Compound	Space group	System	observed	Method	V/N [Å^3/atom]
In6PAs5	P3m1, no. 156	-	-	GFN1-xTB (tight binding)	28
LaBiAl2O6	R32	-	-	SevenNet-l3i5 (machine-learned potential)	11
K3NaCr2O8	P-3m1	at 4.5 GPa	K3NaCr2O8 (P-3m1) at ambient pressure: volume 15.97 Å³/atom (diffraction)	PET-OMat-S (machine-learned potential)	15
GeSi2N4	P21/m, no. 11	under biaxial strain of +3% in the (001) plane	-	PET-OMat-S (machine-learned potential)	12
RuCoPd2Si8	P4mm, no. 99	under biaxial strain of +3% in the (001) plane	-	PET-OMat-S (machine-learned potential)	15
moissanite-6H (carborundum)	-	under biaxial strain of +1.6% in the (0001) plane	unstrained SiC (6-layer polytype, P63mc): volume 10.36 Å³/atom (diffraction)	Vashishta (force field)	11
HgZn3S3Te	Cm, no. 8	uniaxial [001] strain of +0.75%	-	DFT (PBEsol)	23
AlCu	P4/mmm, no. 123	uniaxial [110] strain of -2.25%	unstrained AlCu (C2/m): volume 14.03 Å³/atom (diffraction)	PET-OMat-S (machine-learned potential)	13
Au2AgSn	P-6m2	-	-	DFT (PBE)	20
TaCuBr2F	Pmmm, no. 47	-	-	DFT (PBEsol)	20
WMo2VS8	Pmm2	+4.5% biaxial strain in the (001) plane	-	GFN1-xTB (tight binding)	18
Li4GeS3O	Cmc21	-	-	SevenNet-l3i5 (machine-learned potential)	17
β-brass (CuZn)	Pm-3m	-	volume 12.77 Å³/atom (diffraction)	r2SCAN meta-GGA	13
vanadium disilicide	I4/mmm, no. 139	-	VSi2 (P6422): volume 12.82 Å³/atom (diffraction)	PET-OMAD-S (machine-learned potential)	13
TiCr3O6	R3, no. 146	-	-	DFT (PBEsol)	10
PdNi	P-6m2	+0.75% biaxial strain in the (10-10) plane	-	CHGNet 0.3.0 (machine-learned potential)	13
PtNiGe2	Pmc21, no. 26	uniaxial [001] strain of -2%	-	PET-OMat-S (machine-learned potential)	15
SnSi2	P3m1, no. 156	-	-	GFN1-xTB (tight binding)	25
BaCu2S2	I4/mmm, no. 139	uniaxial [100] strain of +1%	unstrained BaCu2S2 (Pnma): volume 19.51 Å³/atom (diffraction)	DFT (PBEsol)	18
Ga2S2Te	I41md	+1.2% biaxial strain in the (001) plane	-	DFT (PBEsol)	26
CoNi2Fe3	P3m1, no. 156	-	-	EAM (force field)	11
LiAgF2	Pmn21, no. 31	-	-	SevenNet-0 (machine-learned potential)	14
HfWO5	Pm, no. 6	-	-	DFT (PBE)	14
HfNbVIrO8	Pmmm, no. 47	-	-	DFT (PBEsol)	11